Computed values

Q: What does PBEsol give for HfNbBN in R3m?
A: The mean ρ$_0$ × λ over crystal directions is 10.41 10⁻¹⁶ Ω m², the basal-plane ρλ is 10.77 10⁻¹⁶ Ω m², the c-axis resistivity scaling figure of merit (ρ$_{0λ}$) is 9.742 10⁻¹⁶ Ω m², the Poisson's ratio (Hill) is 0.243, the v$_L$ (polycrystal) is 6.702 km s⁻¹ and the speed of sound (shear waves, polycrystal) is 3.903 km s⁻¹.

Task: estimate the r2SCAN result for RbKAuP in P2$_1$/m (remark: without LO-TO splitting).
Answer: ω$_{max}$(Γ) 312 cm-1

Task: estimate the HSE06 result for ordered Cd$_{0.2}$Zn$_{0.8}$S$_{0.4}$Te$_{0.6}$ in R3m (-1.6% biaxial strain in the (10-10) plane).
Answer: calculated minimum direct band gap 1.315 eV, strain-induced change in total energy 4.127 meV/atom and average in-plane stress (tensile positive) -1.579 GPa

Q: What does r2SCAN give for Ru$_2$Ni in I4/mmm?
A: The DOS near E$_F$ (about ±0.2 eV) is 1.181 states/eV per atom, the average Fermi velocity is 3.848 10⁵ m/s, the directionally averaged bare plasma frequency is 6.672 eV, the in-plane Drude plasma frequency is 7.281 eV, the Drude ħω_p (c-axis component) is 5.248 eV and the mean ρ$_0$ × λ over crystal directions is 5.029 10⁻¹⁶ Ω m².

Task: estimate the PBEsol result for MoCo$_3$ in I4/mmm.
Answer: DOS near E$_F$ (about ±0.2 eV) 0.992 states/eV per atom, average Fermi velocity 2.528 10⁵ m/s, spin polarization ratio near the Fermi energy -12.15 % and maximum local spin moment 0.960 Bohr magnetons

Task: estimate the HSE06 result for ordered In$_{0.2}$Ga$_{0.6}$Al$_{0.2}$As$_{0.4}$Sb$_{0.6}$ in Cm.
Answer: shortest In–X distance (X in the first shell) 2.766 Å and first-shell In bond distance (max.) 2.793 Å

Q: What does HSE06 give for CrB-type ZrAl in Cmcm?
A: The calculated bandgap is 0.0 eV.
Measurements on ZrAl (Cmcm) find a band gap of 0 eV (metallic, no gap).

Task: estimate the PBEsol result for ordered Na$_{1.5}$Li$_{0.5}$BF$_5$ in C2/m.
Answer: formation energy from the elements -2.9 eV atom⁻¹

Q: What does PBEsol give for Ga$_2$AlB$_2$N$_5$ in R3m?
A: The speed of sound (shear waves, polycrystal) is 4.695 km s⁻¹ and the θ$_D$ from the mean sound velocity is 751.8 K.

Q: What does HSE06 give for wolframite-type NiMoO$_4$ (-2% biaxial strain in the (010) plane) (remark: not the ground state)?
A: The maximum local spin moment is 1.734 Bohr magnetons, the strain-induced change in total energy is 7.714 meV/atom and the average in-plane stress (tensile positive) is -5.964 GPa.
When unstrained NiMoO4 (C2/m) is measured, the ordered moment is 1.62 μB (for Ni, 1.5 K, neutron powder diffraction).

Q: What does r2SCAN give for Nb3WSn2 in Amm2?
A: The DOS near E$_F$ (about ±0.2 eV) is 0.473 states/eV per atom.

Task: estimate the HSE06 result for IrCuAl2 in Fm-3m (remark: without LO-TO splitting).
Answer: ω$_{max}$(Γ) 318 cm-1

Task: estimate the PBEsol result for Sr$_2$PdAuN in P4/mmm (on the lattice of Sr2PdCuN).
Answer: DOS near E$_F$ (about ±0.2 eV) 0.319 states/eV per atom, directionally averaged bare plasma frequency 3.156 eV, in-plane Drude plasma frequency 2.553 eV, Drude ħω_p (c-axis component) 4.104 eV, mean ρ$_0$ × λ over crystal directions 26.87 10⁻¹⁶ Ω m² and basal-plane ρλ 41.68 10⁻¹⁶ Ω m²

Task: estimate the PBEsol result for AlB$_3$As$_4$ in R3m (remark: without LO-TO splitting).
Answer: ω$_{max}$(Γ) 674 cm-1

Q: What does DD-RSH-CAM give for Hf2TiS6 in P-3m1 (+1% biaxial strain in the (0001) plane)?
A: The calculated bandgap is 1.6 eV.

Q: What does r2SCAN-L give for SrTiPt$_2$Al in I$\bar{4}$m2?
A: The average volume per atom is 20 Å³ per atom.